KAcFeH₆ in P3m1 | r2SCAN meta-GGA | lowest zone-center optical phonon frequency (negative if imaginary) 124.5 1/cm
Ti₃Ru₂Ga₃ in P-62m | r2SCAN meta-GGA | atomic volume 15.6 A^3/atom
Sr₂RuAlO₆ in Fm-3m | DFT-LDA (remark: not the ground state) | near-Fermi-level density of states (DOS, window half-width ≈ 0.2 eV) 0.461 states/eV per atom | spin polarization near the Fermi level -0.31 % | largest local magnetic moment (spin contribution) 0.891 Bohr magnetons
C₂₃H₁₁F₅O₂S₂ in P-1, under 2 GPa | DFT-LDA | atomic volume 9.0 A^3/atom; vs experimental value: C23H11F5O2S2 (P-1) at ambient pressure: volume 11.21 Å³/atom (293 K, diffraction)